Computed values

Calculations on YNaSe<sub>2</sub> in R-3m with PBEsol yield a volume of 25 Å³ per atom.

With PET-MAD-S 1.6 (machine-learned potential), we obtain for wurtzite GaN in P63mc (-1.5% biaxial strain in the (0001) plane) a volume of 11 Å³ per atom. Measurements on unstrained GaN (P63mc) find a volume of 11.52 Å³/atom (diffraction).

Calculations on Cd2SSe in P-4m2 (-1% uniaxial strain along [001]) with Stillinger-Weber (force field) yield a volume of 26 Å³ per atom.

With PET-OMAD-S (machine-learned potential), we obtain for Rb<sub>4</sub>BrCl<sub>3</sub> in Pm-3m a volume of 36 Å³ per atom.

Calculations on Pd in Fm-3m with r2SCAN yield a volume of 15 Å³ per atom. Experimentally, Pd (Fm-3m) has a volume of 14.71 Å³/atom (diffraction).

Calculations on zinc-blende GaP in F-43m (under biaxial strain of -3% in the (111) plane) with MACE-MPA-0 (machine-learned potential) yield a volume of 20 Å³ per atom. Experimentally, unstrained GaP (F-43m) has a volume of 20.24 Å³/atom (diffraction).

Calculations on Ba in Im-3m (uniaxial strain ∥ [111]: +2.4%) with r2SCAN yield a volume of 67 Å³ per atom. Experimentally, unstrained Ba (Im-3m) has a volume of 63.44 Å³/atom (300 K, diffraction).

Calculations on cubic BiK<sub>3</sub> (under 0.5 GPa pressure) with LDA yield a volume of 35 Å³ per atom. When BiK3 (P63/mmc) at ambient pressure is measured, the volume is 45.17 Å³/atom (diffraction).

With PBEsol, we obtain for Mo<sub>3</sub>W in P2/m a volume of 15 Å³ per atom.

With PET-OMAD-S (machine-learned potential), we obtain for InNaSe<sub>2</sub> in R-3m (under 1 GPa pressure) a volume of 23 Å³ per atom. In experiments on InNaSe2 (R-3m) at ambient pressure, the volume is 23.79 Å³/atom (diffraction).

With PET-OMAD-S (machine-learned potential), we obtain for RhS2 in P42/mnm a volume of 17 Å³ per atom. In the lab, RhS2 (Pa-3) shows a volume of 14.52 Å³/atom (diffraction).

With PBEsol, we obtain for ZnBeS<sub>2</sub> in P-4m2 (uniaxial strain ∥ [100]: -2.4%) a volume of 16 Å³ per atom.

With r2SCAN, we obtain for rock-salt TiN in Fm-3m (at 6 GPa) a volume of 9 Å³ per atom. Experimentally, TiN (Fm-3m) at ambient pressure has a volume of 9.51 Å³/atom (diffraction).

With optB88-vdW, we obtain for stannite-type ZnCu<sub>2</sub>GeSe<sub>4</sub> a volume of 23 Å³ per atom. When it is measured, the volume is 21.73 Å³/atom (diffraction).

Calculations on CsNaCl2 in P4/mmm with PBEsol yield a volume of 34 Å³ per atom.

Calculations on B1 LiCl with PBE yield a volume of 17 Å³ per atom. As measured, it has a volume of 17.00 Å³/atom (diffraction).

With PBE, we obtain for O3-RhNaO<sub>2</sub> in R-3m (under biaxial strain of +1% in the (11-20) plane) a volume of 11 Å³ per atom. Experimentally, unstrained RhNaO2 (R-3m) has a volume of 10.75 Å³/atom (diffraction).

With r2SCAN+D3(BJ), we obtain for alpha-MgLiN in F-43m a volume of 10 Å³ per atom.

With PBE, we obtain for fluorite-type NbH<sub>2</sub> a volume of 8 Å³ per atom. As measured, NbH2 (Fm-3m) has a volume of 7.92 Å³/atom (diffraction).

With PBEsol, we obtain for Mo<sub>3</sub>W<sub>5</sub> in R32 a volume of 16 Å³ per atom.

Calculations on B3 BeSe (under 12 GPa pressure) with PBEsol yield a volume of 15 Å³ per atom.

With MACE-MPA-0 (machine-learned potential), we obtain for rock-salt SrSe in Fm-3m (uniaxial strain ∥ [110]: -2.4%) a volume of 31 Å³ per atom. In the lab, unstrained SrSe (Fm-3m) shows a volume of 30.23 Å³/atom (diffraction).

With PBE, we obtain for CaCN2 in R-3m (-0.8% biaxial strain in the (0001) plane) a volume of 15 Å³ per atom. In experiments on unstrained CaCN2 (R-3m), the volume is 14.54 Å³/atom (diffraction).

With MACE-MPA-0 (machine-learned potential), we obtain for ScAl2N3 in P3m1 (+3% uniaxial strain along [0001]) a volume of 12 Å³ per atom.

Calculations on rock-salt ScSe (uniaxial strain ∥ [110]: -0.75%) with SevenNet-l3i5 (machine-learned potential) yield a volume of 21 Å³ per atom. When unstrained ScSe (Fm-3m) is measured, the volume is 20.09 Å³/atom (diffraction).

With MACE-MPA-0 (machine-learned potential), we obtain for wurtzite BeO (under biaxial strain of -1.5% in the (0001) plane) a volume of 7 Å³ per atom. In the lab, unstrained BeO (P63mc) shows a volume of 6.90 Å³/atom (diffraction).

With PBE, we obtain for RuRhAl2 in P4/mmm a volume of 14 Å³ per atom.

Calculations on CsCl-type RuZr with r2SCAN yield a volume of 17 Å³ per atom. Measurements on it find a volume of 17.21 Å³/atom (diffraction).

With rigid-ion Morse (force field), we obtain for Al<sub>2</sub>MgO<sub>4</sub> spinel (under biaxial strain of -3% in the (001) plane) a volume of 9 Å³ per atom. In experiments on unstrained Al2MgO4 (Fd-3m), the volume is 9.42 Å³/atom (diffraction).

With PBE, we obtain for CaF<sub>2</sub> in Fm-3m (under 8 GPa pressure) a volume of 13 Å³ per atom. As measured, CaF2 (Fm-3m) at ambient pressure has a volume of 13.59 Å³/atom (diffraction).

With LDA, we obtain for SnPd<sub>2</sub>Li in Fm-3m a volume of 15 Å³ per atom. Experimentally, it has a volume of 15.36 Å³/atom (diffraction).

With SevenNet-l3i5 (machine-learned potential), we obtain for MgGeN<sub>2</sub> in P3m1 a volume of 12 Å³ per atom.